Simulation summary

At the BLYP level, C15 CaAl$_{2}$ in Fd$\bar{3}$m shows an a-axis lattice constant of 8.106 Å. When CaAl2 (Fd-3m) is measured, a = 8.02 Å (C15 Laves).

At the PBE level, Ba6Al4(B6O13)(B6O14)(BO3)2 in P-1 shows an a-axis lattice constant of 7.102 Å, a lattice parameter b of 14.092 Å, a lattice constant c of 14.860 Å, a lattice angle α of 86.84 °, a β of 89.01 ° and an angle between the a and b axes of 84.03 °.

According to DD-RSH-CAM, cubic MgO in Fm$\bar{3}$m (r2SCAN-optimized structure) has a calculated E$_{g}$ (direct) of 8.57 eV. When it is measured, the band gap is 7.8 eV.

At the PBE+D3 level, CeRhIn5 in P4/mmm shows an a-axis lattice constant of 4.647 Å and a lattice constant c of 7.472 Å. As measured, CeRhIn5 (P4/mmm) has a = 4.638, c = 7.521 Å (tetragonal HoCoGa5-type, single crystal, 1.9 K, single-crystal neutron diffraction).

At the AM05 level, powellite (CaMoO$_{4}$) shows a bulk modulus B of 75 GPa. Experimentally, it has a bulk modulus of 82 GPa (high-pressure X-ray diffraction).

At the HSE06 level, orthorhombic Li$_{4}$GeS$_{4}$ in Pnma shows an a-axis lattice constant of 14.034 Å, a lattice parameter b of 7.738 Å and a lattice constant c of 6.171 Å. In experiments on it, a = 14.034, b = 7.755, c = 6.15 Å (diffraction, on the paper's own axes).

At the r2SCAN level, cristobalite-like BPO$_{4}$ (structure relaxed with r2SCAN+D4) (remark: of the electrons alone, at long wavelengths) shows a real part of the refractive index of 1.60 and a birefringence of 0.00754. In the lab, it shows a refractive index of 1.597 (high-cristobalite type, at 589 nm, mean index) and a size of the birefringence of 0.0052 (at 1014 nm).

According to optB88-vdW, cubic Fe$_{3}$Al in Fm$\bar{3}$m has an isotropic shear modulus of 72.0 GPa, an isotropic Young's modulus of 191 GPa, an effective isotropic Poisson ratio of 0.323, an elastic stiffness constant C$_{11}$ of 215 GPa, an elastic stiffness constant C$_{12}$ of 162 GPa and an elastic stiffness constant C$_{13}$ of 162 GPa. Measurements on it find a Young's modulus of 141 GPa (D03, 298 K), a C11 of 171 GPa (298 K) and a C12 of 131 GPa (298 K).